| compound | space group | case | method | remark | result | observed |
|---|---|---|---|---|---|---|
| BiEu2Sb2 | Immm | - | MACE-MPA-0 (machine-learned potential) | - | GH 22.65 GPa; E_VRH 57.98 GPa; ν (Hill average) 0.280; longitudinal acoustic velocity (polycrystalline average) 3.074 km s⁻¹; transverse acoustic velocity vT in polycrystalline form 1.700 km s⁻¹; θD from the mean sound velocity 177.5 K | - |
| GaGeSrZn2 | I4mm | - | r2SCAN meta-GGA | - | ρ(300 K) 16.4 uOhm cm | - |
| BrCs2I3Sn | Immm | - | HLE16 | - | reciprocal of the direction-averaged inverse hole effective mass 0.251 m_e | - |
| Al4O8Sn | C2/m | - | r2SCAN meta-GGA | - | conduction-band effective mass 0.43 m_e | - |
| Pb2Zn2S3Se | P3m1 | - | DFT-LDA | - | softest optical mode frequency at q = 0 (negative if unstable) -27.80 cm^-1 | - |
| cinnabar-type HgSe | - | (11-20) biaxial strain, ε = +3% | HSE06+D3(BJ) | without LO-TO splitting | highest-frequency Γ mode without LO–TO splitting 228 cm^-1 | unstrained HgSe (F-43m): highest zone-centre phonon 133 cm⁻¹ (90 K, Raman scattering) |
| FeO3Sc | Amm2 | - | DFT (PBEsol) | not the ground state | formation energy -2.35 eV per atom | - |
| CaMg2N2 | P-3m1 | -0.75% uniaxial strain along [0001] | r2SCAN meta-GGA | - | mean transverse strain ε_trans 0.143 % | - |